When ordered Si1.5Ge0.5C [Cm, no. 8] (+1.5% biaxial strain in the (001) plane, other dimensions held) is calculated with DFT-LDA, the density of electronic states g(E) within roughly 0.4 eV on either side of the Fermi level is 0.124 states/eV per atom. We ran DFT (PBEsol) on a two-dimensional (2D) nanosheet of ScSbSe2Te and found that its EA is 5.11 eV. We ran PBE+D3(BJ) on VHfSSe3 [P3m1, no. 156] and found that its E_form is -1.06 eV/atom. We ran r2SCAN meta-GGA on ZnSbAsO [P4/nmm, no. 129] and found that its cell length a is 3.895 Å, its cell parameter along the c axis is 8.982 Å, its crystallographic density Dx is 6.778 g/cm3, its mean nearest-neighbour distance is 2.403 Å, its minimum distance from O to its nearest neighbors is 2.274 Å and its maximum distance from O to its first-shell neighbors is 2.274 Å. We ran DFT (PBE) on Ce4AuPdCu2 intermetallic [Pmmm, no. 47] (at 1 GPa) and found that its maximum distance from Pd to its first-shell neighbors is 3.204 Å and its volumetric strain is -1.587 %. We ran DFT (PBEsol) on ordered HgSe0.4Te0.6 [R3m, no. 160] (+3% biaxial strain in the (001) plane) and found that its energy difference ΔE with respect to the unstrained lattice is 13.19 meV per atom and its ⟨σ∥⟩ (tension positive) is 2.039 GPa. When GdScTe2 (gadolinium scandium telluride) [R-3m, no. 166] is calculated with SevenNet-0 (machine-learned potential), the lowest zone-centre optic mode frequency (negative when imaginary) is 77.37 cm^-1. When orthorhombic TiNiSi (-1.5% uniaxial strain along [010]) is calculated with DFT (PBE), the cell volume per atom is 13.1 Å3/atom. Measurements on unstrained TiNiSi (Pnma) find a volume of 13.19 Å³/atom (diffraction). We ran DFT (PBEsol) on KMo2O4 (potassium molybdenum oxide) [Fd-3m, no. 227] (remark: not the ground state; doubtful) and found that its density of electronic states g(E) within roughly 0.4 eV on either side of the Fermi level is 0.782 states/eV per atom, its spin polarization near EF is 61.45 % and its largest single-site spin moment (m_max) is 1.698 Bohr magnetons. We ran r2SCAN meta-GGA on In2AgCu intermetallic [P-6m2, no. 187] and found that its cell volume per atom is 19.2 Å3/atom. We ran PET-OMat-S (machine-learned potential) on HfSi4C5 [P3m1] and found that its cell volume per atom is 11.6 Å3/atom. We ran DFT (PBE) on WMo2ReS8 [P3m1] (+1.5% shear strain between [1-100] and [11-20]) and found that its density of electronic states g(E) within roughly 0.4 eV on either side of the Fermi level is 0.255 states/eV per atom. We ran HSE06@PBE on a two-dimensional (2D) nanosheet of BiTeI (+0.75% biaxial strain in its plane) and found that its calculated minimum direct energy gap is 2.363 eV. When GeSb2S4 [I-4m2, no. 119] is calculated with rev-vdW-DF2, the E_form is -0.26 eV/atom. We ran HSE06@PBE on Cs3LuI3Br3 [R3m, no. 160] (at 1 GPa) and found that its calculated minimum direct energy gap is 4.770 eV. We ran MACE-MPA-0 (machine-learned potential) on Li2Sn2O5 [Ccc2] (+1.5% uniaxial strain along [010], other dimensions held) and found that its energy difference ΔE with respect to the unstrained lattice is 0.972 meV per atom and its uniaxial stress (tension positive) is 1.333 GPa.